Computed values

orthorhombic Au2RuO5 [Pbam, no. 55] / DFT-r2SCAN / volume 13.8 A^3/atom
orthorhombic Co2SiO4 [Fddd, no. 70] / DFT-r2SCAN / volume 10.3 A^3/atom [experiment: Co2SiO4 (Pnma): volume 10.56 Å³/atom (300 K, diffraction)]
Hg2Cd3Se5 [C2] / r²SCAN+rVV10 / volume 26.4 A^3/atom
Ni2ZnAs2 [P3m1] / r²SCAN+rVV10 / volume 14.2 A^3/atom
cubic Zn3Mn5O8 [I-43m, no. 217] / r²SCANh / volume 12.5 A^3/atom
rhombohedral Ru7C [R-3m, no. 166], spin polarization neglected / DFT-r2SCAN / volume 12.6 A^3/atom
α-BaCu2S2 / DFT-r2SCAN / volume 19.3 A^3/atom [experiment: volume 19.51 Å³/atom (diffraction)]
monoclinic Fe3Sn6Sb [C2/m, no. 12] / DFT-r2SCAN / volume 21.0 A^3/atom
rhombohedral Tl2Hg2Te3 [R-3m, no. 166] / DFT-r2SCAN / volume 34.9 A^3/atom
monoclinic Ti8C3N2 [C2/m, no. 12] / DFT-r2SCAN / volume 12.0 A^3/atom
orthorhombic HgF2 [Cmce, no. 64] / DFT-r2SCAN / volume 14.2 A^3/atom [experiment: HgF2 (Fm-3m): volume 14.17 Å³/atom (diffraction)]
monoclinic Y2ZrGeSe6 [P2/c, no. 13] / r²SCAN+rVV10 / volume 27.4 A^3/atom
orthorhombic Ir(OH)3 [P2_12_12_1, no. 19] / DFT-r2SCAN / volume 7.5 A^3/atom
CoTe [F-43m] / DFT-r2SCAN / volume 26.2 A^3/atom
NiNb2N4 [P2/c] / DFT-r2SCAN / volume 11.7 A^3/atom
cubic Ba3Fe4O9 [Im-3, no. 204] / r²SCAN+U / volume 18.0 A^3/atom
triclinic HfSbSiSe6 [P-1, no. 2] / r²SCAN+rVV10 / volume 27.5 A^3/atom
AgHf2BO6 [P-1] / DFT-r2SCAN / volume 12.6 A^3/atom
monoclinic SnCF8 [Cm, no. 8] / r²SCAN+rVV10 / volume 13.0 A^3/atom
tetragonal MnAuNbS4 [P4/nmm, no. 129] / r²SCAN+rVV10 / volume 19.1 A^3/atom
triclinic ZrN2O5 [P-1, no. 2] / r²SCAN+rVV10 / volume 12.7 A^3/atom
Cs2SrCdI6 [P21/c] / r²SCAN+rVV10 / volume 44.7 A^3/atom
monoclinic MnFeHfN3 [Cm, no. 8] / DFT-r2SCAN / volume 11.9 A^3/atom
orthorhombic KF [Cmcm, no. 63], spin polarization neglected / DFT-r2SCAN / volume 17.4 A^3/atom [experiment: KF (Fm-3m): volume 19.11 Å³/atom (diffraction)]
monoclinic BaTiS3 [P2_1/c, no. 14] / r²SCANh / volume 23.7 A^3/atom [experiment: BaTiS3 (P63/mmc): volume 22.92 Å³/atom (diffraction)]
monoclinic TiV2O6 [C2/m, no. 12] / r²SCAN+U / volume 11.6 A^3/atom
monoclinic Ge2O(BO3)2 [Cm, no. 8] / DFT-r2SCAN / volume 16.0 A^3/atom
rhombohedral Pa2GeS [R-3m, no. 166] / DFT-r2SCAN / volume 22.8 A^3/atom
monoclinic Hf3MoAs6 [P2_1/m, no. 11] / r²SCAN+rVV10 / volume 18.2 A^3/atom
triclinic SrCuSb2O5 [P-1, no. 2] / DFT-r2SCAN / volume 15.6 A^3/atom
pyrochlore Y2Mn2O7 / r²SCAN+U / volume 11.1 A^3/atom [experiment: volume 11.06 Å³/atom (298 K, diffraction)]
triclinic NbVO4F2 [P1, no. 1] / r²SCAN+rVV10 / volume 12.7 A^3/atom